Formula  Space group  System  lab value  Theory  Result
trigonal SnAg2Au  P3m1  -  -  DFT (PBE)  mean Fermi speed 10.76 10⁵ m/s; direction-averaged ω_p 8.110 eV; ω_p (basal plane) 8.531 eV; unscreened plasma frequency along c 7.194 eV; mean ρ_0 × λ over crystal directions 9.592 10⁻¹⁶ Ω m²; ρλ perpendicular to the c-axis 8.537 10⁻¹⁶ Ω m²
rhombohedral Al2O3  R3m  +2.4% uniaxial strain along [0001]  unstrained Al2O3 (α (sapphire), R-3c): band gap 8.8 eV  GW (G0W0@PBE)  calculated smallest direct gap 6.279 eV
cubic HfO2  Fm-3m  -  volume 11.15 Å³/atom (diffraction)  DFT (PBE)  V/N 10.9 Å^3/atom
C15 Ni2La  Fd-3m  +1.5% biaxial strain in the (111) plane  -  MACE-MPA-0 (machine-learned potential)  lowest optical-branch frequency at the BZ center (negative for an imaginary mode) 87.29 cm-1